Simulation summary

compound	symmetry	theory	remark	result	experimental value
YCu4Mn3O12	Im-3	r2SCAN	-	cell volume per atom 9.7 Å³ per atom	-
trigonal Ca2EuP2	P-3m1	r2SCAN	-	largest atomic magnetic moment 6.87 Bohr magnetons; net magnetization 0.59 T; energy of the lowest non-ferromagnetic order relative to the ferromagnetic state 0.0 meV per magnetic atom	-
tetragonal TeOF2	P41	r2SCAN+rVV10	-	formation energy ΔE_cp relative to the most competing phases -4 meV/atom	-
hexagonal LaAu2Sb	P63/mmc	r2SCAN	-	E_form -0.86 eV/atom	-
hexagonal Cs3AuPb5	P63/mmc	r2SCAN	-	total magnetic moment per atom 0.00 Bohr magnetons per atom	-
monoclinic Cr3VO7(OH)	Pm	r2SCAN	-	E_form -2.21 eV/atom	-
RbScSiO4	P63	r2SCAN	-	total magnetic moment per atom 0.00 Bohr magnetons per atom	-
monoclinic Na4FeO2F3	C2/m	r2SCAN+U	the magnetic order is undecided	largest atomic magnetic moment 3.95 Bohr magnetons; net magnetization 0.51 T; energy of the lowest non-ferromagnetic order relative to the ferromagnetic state 0.0 meV per magnetic atom	-
monoclinic CoAl2CrO6	Cm	PBE	-	total magnetic moment per atom 0.00 Bohr magnetons per atom	-
monoclinic K2Ru(NO)(NO2)2Cl3	P21/m	r2SCANh	-	computed smallest valence-to-conduction band separation at the same k-point 3.38 eV; crystallographic density D_x 2.55 g cm⁻³; formation energy ΔE_cp relative to the most competing phases 51 meV/atom	-
cubic MgZn3Te4	P-43m	r2SCAN+rVV10	-	computed band gap E_g 1.91 eV	MgZn3Te4 (alloy, F-43m): band gap = 2.4 eV (UV-vis-NIR transmittance)
tetragonal BaMg3In	I4mm	r2SCAN	-	computed band gap E_g 0.00 eV	-
monoclinic LiCu2PS4	Pc	r2SCAN	-	crystallographic density D_x 3.43 g cm⁻³; formation energy ΔE_cp relative to the most competing phases 13 meV/atom; cohesive energy (E_coh) 3.67 eV/atom	-
Cs3O(CN)	R3c	HSE06	-	computed band gap E_g 2.25 eV	-
trigonal Li3Sc3Nb2C4	P-3m1	PBEsol	-	computed band gap E_g 0.00 eV	-
tetragonal BaPtSi3	I4mm	r2SCAN	-	cell volume per atom 19.7 Å³ per atom	-
MnFe7C	I4mm	r2SCAN	-	computed band gap E_g 0.00 eV	-
hexagonal KBaBi	P63/mmc	HSE06	-	computed band gap E_g 0.36 eV	-
K4Ra2SnAs4	P61	r2SCAN+rVV10	-	E_form -0.82 eV/atom	-
cubic CsCuH2	Fd-3m	r2SCAN	-	E_form -0.12 eV/atom	-
anti-PbCl2-type Cs2S	-	HSE06	-	computed band gap E_g 3.26 eV	-
monoclinic Ba4B2ON4	C2/m	r2SCAN	-	crystallographic density D_x 4.79 g cm⁻³; formation energy ΔE_cp relative to the most competing phases 105 meV/atom; cohesive energy (E_coh) 5.27 eV/atom	Ba4B2ON4 (orthorhombic): density = 5.081 g/cm³ (calculated from X-ray cell)
CaFeAs2	P4/nmm	r2SCAN	-	cell volume per atom 20.0 Å³ per atom	-
chalcopyrite BeSiN2	I-42d	r2SCANh	-	computed smallest valence-to-conduction band separation at the same k-point 4.93 eV; crystallographic density D_x 3.27 g cm⁻³; formation energy ΔE_cp relative to the most competing phases -141 meV/atom	BeSiN2 (wurtzite, P63mc): density = 3.12 g/cm³ (pycnometric)